DFT results

monoclinic InRh (C2/m, #12) by PBEsol -> volume 16.6 Å³ per atom [lab value: InRh (Pm-3m): volume = 16.32 Å³/atom (diffraction)]
CaAuGe2 (Cmcm) by PBEsol -> density of states within about 0.2 eV of the Fermi level 0.361 states/eV per atom